Computed values

[DFT (PBEsol)] Cd2SeTe (R3m): volume = 31 Å³/atom
[DFT (PBE)] ordered Hf0.5Ti0.5Si (Pmc2_1, #26), (010) surface, 10.3 Å thick film: density of states within about 0.2 eV of the Fermi level = 0.700 states/eV per atom
[r2SCAN+SOC] tungsten molybdenum nitride W2MoN3 (P-6m2, #187), neutral interstitial B (B_{i}), biaxially strained by +2% in the (0001) plane, supercell of 24 atoms, pure-element chemical potentials (remark: doubtful: it includes the strain energy of another functional's geometry): formation energy = 1.5 eV
[hybrid DFT (HSE06)] sodium titanium tungsten oxide NaTiWO4 (P3m1, #156), free-standing 2D crystal, 2L: calculated band gap = 0.0 eV
[DFT (PBE)] Fe4B3 (C2/c): lattice constant a = 6.432 Å, lattice constant b = 4.981 Å, lattice constant c = 7.623 Å, density = 7.098 g/cm³, mean distance to the nearest neighbour = 1.967 Å, β of the conventional cell = 101.4 °
[r2SCAN+rVV10] InTeI (P2_1/c, #14), free-standing 2D crystal, 2L: ionization potential = 6.1 eV
[DFT (PBEsol)] Sn2GeN4 (P2_1/m, #11): density = 5.728 g/cm³, mean distance to the nearest neighbour = 1.923 Å, lattice constant a = 8.523 Å, lattice constant b = 3.310 Å, lattice constant c = 8.609 Å, β of the conventional cell = 119.1 °
[DFT (PBE)] hexagonal HfB2, Al-on-B substitution (Al_{B}), +1.6% (0001) epitaxial strain, dopant fraction 1/16: density of states within about 0.4 eV of the Fermi level = 0.089 states/eV per atom
[PET-MAD-S 1.6 (machine-learned potential)] cubic GaSb, (110) surface, 8.8 Å thick film: surface energy = 0.6 J/m2
[DFT (PBEsol)] InGaPAs (P3m1): volume = 24 Å³/atom
[DFT-LDA] niobium tungsten telluride NbWTe4 (Cm, #8), free-standing 2D crystal, 2L: cleavage energy = 0.4 J/m2
[DFT (r2SCAN)] ordered Si0.5Sn0.5 (P-6m2, #187), (0001) surface, 7.0 Å thick hydrogen-passivated film: electron affinity = 3.9 eV
[DFT (PBE)] silver subfluoride (Ag2F) (P-3m1, #164): volume = 16 Å³/atom [observed: volume 14.56 Å³/atom (diffraction)]
[DFT (r2SCAN)] InAlAsSb (R3m), neutral Al vacancy, 28-atom cell: mean outward shift of the defect site's first shell of neighbours = -0.136 Å, largest shift of a host atom = 0.530 Å
[PET-OMAD-S+D3(BJ) (machine-learned potential)] BiSb3Se2TeS3 (Cm, #8): formation energy = -0.3 eV/atom
[DFT (PBEsol)] CuPt-ordered Ga0.5Al0.5As, In-on-Al substitution (In_{Al}), 1 out of 7: substitution energy = 0.6 eV
[PBE+D3(BJ)] ZrHfS3Se (P3m1): lattice constant a = 3.646 Å, lattice constant c = 11.80 Å
[r2SCAN+rVV10] NiNbO4 (P2/c): formation energy = -2.1 eV/atom
[revPBE] orthorhombic ZnGeN2 (Pna21), (010) surface, 9.7 Å film: ionization potential = 5.9 eV
[DFT (PBEsol)] Te (Pm-3m, #221), (111) surface, 3.6 Å thick film: density of states within about 0.2 eV of the Fermi level = 0.796 states/eV per atom
[DFT (PBEsol)] CdHgSTe (R3m), (11-20) surface, 6.5 Å film: surface energy = 0.2 J/m2
[PBE+D3(BJ)] Si2CGe (Cm, #8), N-on-C substitution (N_{C}) (site 1 of 2), 12.5% N-doped: density of states within about 0.4 eV of the Fermi level = 0.120 states/eV per atom
[PET-OMAD-S (machine-learned potential)] ZrO2 (Pca21): volume = 11 Å³/atom [observed: volume 11.28 Å³/atom (diffraction)]
[MACE-MPA-0 (machine-learned potential)] TaNb5O9Se3 (P31m, #157) (remark: doubtful: it includes the strain energy of another functional's geometry): formation energy = -1.8 eV/atom